Computed values

Ca$_2$Mn$_2$VO$_8$ (C2) by HSE06 -> mean distance from V to its 4 nearest neighbours 1.851 Å, mean distance from Mn to its 4 nearest neighbours 1.875 Å
post-perovskite magnesium metagermanate (Cmcm), yttrium dopant on a magnesium site (Y$_{Mg}$), sublattice concentration 1/6 by AM05 -> calculated widest gap near the Fermi level 2.393 eV, calculated gap between filled and empty levels 0.000 eV; vs measured: undoped MgGeO3 (Pbca): optical gap = 5.68 eV (polycrystal, 295 K, diffuse reflectance)
(010)-oriented Hf$_2$TiCrC$_4$ surface (C2/m), 7.8 Å thick layer by PBEsol -> density of states within about 0.2 eV of the Fermi level 0.397 states/eV per atom, largest spin moment on one atom 0.000 μB, spin polarisation near the Fermi level 0.15 %
LaVN$_2$ (P3$_1$21) by r2SCAN (remark: doubtful: it includes the strain energy of another functional's geometry) -> energy of formation -1.4 eV/atom
InPO$_4$ (indium(III) phosphate) (I$\bar{4}$) by HSE12s -> calculated band gap 5.6 eV; vs measured: InPO4 (orthorhombic, Cmcm): band gap = 4.5 eV
PbO$_2$ (lead(IV) oxide), slab cut parallel to the (010) plane, around 15 angstroms thick, outermost oxygen swapped out for selenium by r2SCAN -> density of states within about 0.2 eV of the Fermi level 0.116 states/eV per atom
(010)-oriented Ga$_2$AlP$_2$Sb surface (Cm), 4.0 Å thick layer by LDA (remark: doubtful: it includes the strain energy of another functional's geometry) -> surface energy 0.7 J/m2
HfZrO (P3m1) by PBEsol -> density of states within about 0.2 eV of the Fermi level 0.289 states/eV per atom, mean Fermi velocity 5.316 10⁵ m/s, shear modulus (Hill average) 100.0 GPa, Young's modulus (Hill average) 254.1 GPa, elastic constant C11 323.7 GPa, elastic constant C12 99.94 GPa
(010)-oriented Rb$_2$CaSn$_2$Se$_4$ surface (C2/m), 8.3 Å thick layer by PBEsol -> calculated smallest direct gap 1.165 eV
Zr$_2$Ir$_3$In$_2$ (R$\bar{3}$m) by r2SCAN -> energy of formation -0.7 eV/atom
Co4PdNi (P-6m2) by PBEsol -> lattice constant a 2.534 Å, lattice constant c 12.14 Å, density 9.861 g/cm³, mean distance to the nearest neighbour 2.431 Å, shortest distance between two atoms 2.397 Å
TiCl2 (C2/m), sheet, 2 layers by EV93 -> ionization energy 4.3 eV
(001)-oriented ScW surface (P4/nmm), 22.5 Å thick layer by SOGGA -> density of states within about 0.2 eV of the Fermi level 0.821 states/eV per atom
(100)-oriented Co$_2$AgCu surface (I4/mmm), 5.3 Å thick layer by r2SCAN (remark: doubtful) -> density of states within about 0.2 eV of the Fermi level 0.562 states/eV per atom, spin polarisation near the Fermi level -52.45 %
Mg9In4 (I4/m), neutral Mg vacancy (site 1 of 3), 39-atom cell by v2-sregTM -> density of states within about 0.4 eV of the Fermi level 0.402 states/eV per atom
Cu2CoSiO5 (C2/m) by PET-OMat-S (machine-learned potential) -> volume 12 Å³/atom
ScTaCo$_2$Bi$_2$ (Pmn2$_1$), titanium dopant on a scandium site (Ti$_{Sc}$), sublattice concentration 1/4 by r2SCAN -> lattice constant a 4.292 Å, lattice constant b 8.608 Å, lattice constant c 6.088 Å, mean distance from the doped site to its 10 nearest neighbours 2.871 Å, change in volume per atom -1.019 %
Ga$_2$AlAs$_3$ (I$\bar{4}$m2), neutral antisite gallium on the aluminum sublattice (Ga$_{Al}$), simulation box of 30 atoms by r2SCAN -> mean outward shift of the defect site's first shell of neighbours 0.002 Å, largest shift of a host atom 0.003 Å
Y$_2$CuGe$_6$ (Amm2) by BEEF-vdW -> density of states within about 0.2 eV of the Fermi level 0.224 states/eV per atom
(111)-oriented L12 CrPt$_3$ surface (Pm$\bar{3}$m), 6.7 Å thick layer by r2SCAN (remark: doubtful) -> work function 5.3 eV
HfZrTaSi$_6$ (P2), neutral hafnium monovacancy (V$_{Hf}$), simulation box of 36 atoms by LDA -> density of states within about 0.4 eV of the Fermi level 0.346 states/eV per atom
Sr$_3$In$_7$Ga$_4$ (P$\bar{1}$), cadmium dopant on an indium site (Cd$_{In}$) (5-fold site), sublattice concentration 1/14 by r2SCAN+SOC -> density of states within about 0.4 eV of the Fermi level 0.339 states/eV per atom
(010)-oriented Sr$_2$CaGa$_2$Ge$_2$ surface (Immm), 9.2 Å thick layer by HSE06 -> work function 3.3 eV
HgC$_4$N$_2$H$_4$Br$_2$ (C2/m), neutral antisite carbon on the nitrogen sublattice (C$_{N}$), simulation box of 26 atoms by HSE06+D3(BJ) -> calculated widest gap near the Fermi level 1.751 eV, calculated gap between filled and empty levels 1.307 eV, net spin moment of the cell 1 μB, largest spin moment on one atom 0.317 μB